Hf₂CoAl₈ (P4/mmm, No. 123)
functional: BEEF-vdW
electronic DOS in a window of about ±0.4 eV centered on the Fermi energy: 0.378 states/eV per atom

InAl3As4 (P1)
functional: HSE06
remark: doubtful
electron effective mass m*: 0.31 m₀

YHf₂Zr₃N₆ (P1̄, No. 2), neutral N self-interstitial, 36-atom cell, μi = μi(pure element)
functional: PBEsol
formation energy E_f: 2.67 eV

CaMg₄La₅ (P4/mmm, No. 123), (110) face, 5.6 Å thick film
functional: HISS
remark: doubtful: it includes the strain energy of another functional's geometry
surface energy σ: 0.76 J/m2

Nb₄W₂Mo₃ (P3̄m1, No. 164), (112̄0) face, 6.8 Å thick film
functional: HSE06
E_vac − EF: 4.73 eV

Ti₃Fe₂Ga (P4/mmm, No. 123), (110) face, 8.2 Å thick film
functional: r2SCAN
electronic DOS in a window of about ±0.2 eV centered on the Fermi energy: 0.593 states/eV per atom

Lu4Pd3PtSi4 (C2)
functional: r2SCAN
computed electronic band gap: 0.00 eV

NaLuSe2 (R-3m), (11-20) surface, 6.0 Å film
functional: r2SCAN
electron affinity: 2.84 eV

La₄Ti₃O₁₂ (R3̄, No. 148), P substituting for O (4-fold site), substituted fraction x = 1/24
functional: r2SCAN+D3(BJ)-ATM
computed largest energy gap near the Fermi level: 0.659 eV
computed occupied-unoccupied gap: 0.659 eV
measured: undoped La4Ti3O12 (R-3): band gap = 3.9 eV (powder, diffuse reflectance)

CaPdNi₃B (P6/mmm, No. 191), neutral Ca-on-Ni antisite defect, supercell of 36 atoms
functional: r2SCAN
mean outward displacement of first-shell atoms from the defect site: 0.151 Å
largest host-atom relaxation distance: 0.286 Å

MgSc₅Ni₄ (P4/mmm, No. 123), (110) face, 4.5 Å thick film
functional: HSE06
computed electronic band gap: 0.00 eV

Ba₄Ca₈AlPb₃ (Cm, No. 8)
functional: HSE06
remark: doubtful: it includes the strain energy of another functional's geometry
mixing energy relative to BaCa₂Al and BaCa₂Pb in the Cmcm structure: 3.156 meV atom⁻¹

AuAgSb (F4̄3m, No. 216), (110) face, 13.6 Å thick film
functional: r2SCAN+SOC
electronic DOS in a window of about ±0.2 eV centered on the Fermi energy: 0.377 states/eV per atom

AgAu₃Sn₂Ti₂Te₈ (C2, No. 5)
functional: PBEsol
mixing energy relative to Ag₂SnTiTe₄ and Au₂SnTiTe₄ in the Fmm2 structure: 0.732 meV atom⁻¹

B19 VPt (Pmma), (001) surface, 19.0 Å film
functional: optB86b-vdW
electronic DOS in a window of about ±0.2 eV centered on the Fermi energy: 1.126 states/eV per atom

InAl₃P₂Sb₂ (R3m, No. 160)
functional: r2SCAN+SOC
hole effective mass (harmonic mean over directions): 0.229 m₀

YBr₃ (R3̄, No. 148)
functional: rVV10
computed minimum direct energy gap: 3.794 eV

BeZnTe₂ (Cm, No. 8), Al substituting for Zn (site 2 of 2), substituted fraction x = 1/8
functional: HSE06
remark: doubtful: it includes the strain energy of another functional's geometry
substitutional energy: 1.86 eV

Y₄SiSbTe₂ (P2/m, No. 10)
functional: LDA
electronic DOS in a window of about ±0.4 eV centered on the Fermi energy: 0.307 states/eV per atom

NaSc2NbN4 (Fmm2)
functional: r2SCAN+D3(BJ)
remark: doubtful
electron effective mass m*: 1.79 m₀

Hf₂RuRh (P4/mmm, No. 123), (110) face, 9.1 Å thick film
functional: LDA
remark: doubtful: it includes the strain energy of another functional's geometry
surface energy σ: 2.11 J/m2

rock-salt CoC
functional: WC
volume: 7.8 Å^3/atom

Fe3S (I-4)
functional: PBEsol
electronic DOS in a window of about ±0.4 eV centered on the Fermi energy: 0.961 states/eV per atom
spin polarisation in the vicinity of the Fermi level: -27.18 %
highest spin moment of any atom: 2.228 Bohr magnetons

tetragonal SiS2 (I-42d), Mg substituting for Si, 1 in 8
functional: HSE06
computed largest energy gap near the Fermi level: 3.502 eV
net spin magnetic moment per cell: 2 Bohr magnetons
highest spin moment of any atom: 0.203 Bohr magnetons